DFT results

According to r2SCAN+D3(BJ), the (001) surface of Lu2ZrO5 (Cmcm) (16.1 Å thick) has a calculated band gap of 3.6 eV. According to HSE06 hybrid DFT, the (010) surface of InGaAsSb (Cm) (8.6 Å thick) has a calculated band gap of 1.5 eV. According to HISS, Ca3ZnAl3Ge2 (P-62m) has a calculated band gap of 0.0 eV. At the HSE06+D3 level, a 2D sheet of CaBiBS4 (C2/m) (1-layer-thick film) shows a calculated band gap of 3.2 eV. At the HSE06 hybrid DFT level, the (10-10) surface of SrMgAl4 (P6/mmm) (8.0 Å thick) shows a calculated band gap of 0.0 eV. According to HSE06 hybrid DFT, Ta16AgAu (C2/m) has a calculated band gap of 0.0 eV. At the HSE06 hybrid DFT level, the (010) surface of Mg4La2NiAu (Amm2) (11.0 Å thick) shows a calculated band gap of 0.0 eV. At the HSE12s level, Rb2CrCl4 (I4/mmm) (remark: doubtful) shows a calculated band gap of 1.8 eV. At the r2SCAN meta-GGA level, the (100) surface of Sr2Sc2Bi2S (I4/mmm) (7.3 Å thick) shows a calculated band gap of 0.0 eV. According to mTASK, In2Ga2SSe3 (Pm) has a calculated band gap of 2.0 eV. At the DFT (PBEsol) level, the (001) surface of Au5Cu2 (C2/c) (3.6 Å film) shows a calculated band gap of 0.0 eV. According to DFT (PBEsol), the (100) surface of Sr2Cu2ZnO2Se2 (I4/mmm) (4.0 Å film) (remark: doubtful: the gap is so narrow that the bands may be crossed or inverted) has a calculated band gap of 0.1 eV. In the lab, bulk Sr2Cu2ZnO2Se2 (I4/mmm) shows a band gap of 2.16 eV (powder, diffuse reflectance). According to DFT-LDA, the (010) surface of Ga3NPSb (Cm) (5.6 Å thick) has a calculated band gap of 0.5 eV. According to HSE06 hybrid DFT, the (101) surface of RhCu4Zn5 (P4/mmm) (11.6 Å thick) has a calculated band gap of 0.0 eV. At the HSE03 level, a sheet of N2S3Cl2 (P21) (2 layers) shows a calculated band gap of 2.3 eV. According to HSE12s, a (100) slab of Ag4Al3 (~11 Å thick ({211} of the parent cubic lattice)) has a calculated band gap of 0.0 eV.